DFT results

| Formula | Symmetry | System | Method | net magnetization [μB/atom] | observed |
|---|---|---|---|---|---|
| L12 MnPt3 | Pm-3m | - | LDA+SOC | 1.02 | saturation moment per atom = 1.01 μB |
| MnCo2Al | No. 225 | ε_biax = +1.5% in the (001) plane, all other strains zero | DFT (LDA) | 1.00 | MnCo2Al (Fm-3m): net moment = 1 μB/atom (at 4.2 K, by magnetometry, on a polycrystal) |
| CoSnBiSb | Pm | - | mBEEF | 0.46 | - |
| Pb3MnBi2O9 | P-3m1 | on the lattice of Ba3MnBi2O9 | HSEsol | 0.22 | - |